Experiment gives ZnTe (P63mc) a = 4.27, c = 6.99 Å (diffraction). Experiment gives ZnTe (cubic, F-43m) a density of 5.636 g/cm³ (single crystal, 298 K). At the DFT-r2SCAN level, wurtzite zinc telluride in P6₃mc, No. 186 shows a lattice parameter a of 4.313 Å, a unit-cell parameter c of 7.096 Å, a crystal density of 5.606 g cm⁻³, a mean nearest-neighbour (NN) spacing of 2.647 Å, a distance from tellurium to the closest atom in its first coordination shell of 2.647 Å and a largest Te–ligand distance in the first coordination shell of 2.651 Å.
According to DFT-PBEsol, GeSSn₂Te₂ in P3m1, No. 156 has a wavenumber of the lowest-lying optical phonon at the Brillouin zone centre (negative if imaginary) of 51.62 cm-1.
According to DFT-PBEsol, I₆Rb₃Y in R-3, No. 148 has a cell volume per atom of 49.3 A^3/atom.
At the EV93 level, Al2SnSe in I-42d (on the lattice of Al2SnTe) shows a theoretical smallest valence-to-conduction band gap at the same k-point of 0.553 eV.
According to MN12-SX, L12 AgPd₃ ((001) biaxial strain, ε = -0.75%) has an average DOS within approximately ±0.2 eV of the Fermi level of 0.580 states/eV per atom.
At the DFT (LDA) level, spinel zinc gallate (P = 6 GPa) shows a theoretical smallest valence-to-conduction band gap at the same k-point of 2.928 eV.
At the rVV10 level, SnSc4Te7 in P-3m1 shows a wavenumber of the lowest-lying optical phonon at the Brillouin zone centre (negative if imaginary) of 15.80 cm-1.
According to PET-OMat-S (machine-learned potential), ordered GaP₀.₅As₀.₂₅Sb₀.₂₅ in P-4m2, No. 115 has an elastic stiffness c44 of 47.37 GPa, a VRH Poisson's ratio of 0.245, a Vickers hardness H_V from an empirical formula of 5.658 GPa, a polycrystalline longitudinal elastic wave velocity v_l of 4.858 km s⁻¹, an isotropic aggregate V_S of 2.824 km s⁻¹ and a Debye temperature from elastic constants of 324.5 K.